At the DFT (r2SCAN) level, BaBiCuTe3 (Cmcm) (remark: doubtful) shows a directionally averaged hole effective mass (harmonic mean) of 0.742 m_e.

At the DFT-PBEsol level, Au4Ag4Pb (I4/mmm) shows a near-Fermi-level density of states (DOS, window half-width ≈ 0.2 eV) of 0.276 states/eV per atom.

According to PET-OMat-S (machine-learned potential), ZrNbGaC (P3m1) (P3m1 ordering, 33% unlike pairs) has a bulk modulus K of 145 GPa.

At the DFT-PBEsol level, Hf4Ag3PdCu4 (Fmm2) shows a theoretical E_gap of 0.00 eV.

According to PET-OMAD-S (machine-learned potential), Ca2Ir4ZnGe3 (P-4m2) has an atomic volume of 17.6 A^3/atom.

According to rev-vdW-DF2, SnBr2 (Pnma) (+1.5% strain applied along the [001] axis) has an average electron effective mass of 0.55 m_e.

At the hybrid DFT (HSE06) level, Ag3AuHg2O8 (P-1) shows an atomic volume of 12.9 A^3/atom.

According to TM, rock-salt TiC (+0.5% strain applied along the [110] axis) has an atomic volume of 10.1 A^3/atom. Measurements on unstrained TiC (Fm-3m) find a volume of 10.13 Å³/atom (diffraction).

At the TPSS level, MnP-type WP (Pnma) shows a theoretical E_gap of 0.00 eV. When it is measured, the band gap is 0 eV (B31, a metal, no gap).

According to HSE12, CrFBr2 (Immm) has a net spin moment of 0.75 Bohr magnetons per atom.

According to MACE-MPA-0 (machine-learned potential), Rh4NiAuZn6 (I4/mmm) has a bulk modulus K of 149 GPa.

According to DFT-PBEsol, Ti3C (Cmcm) has a near-Fermi-level density of states (DOS, window half-width ≈ 0.2 eV) of 0.910 states/eV per atom.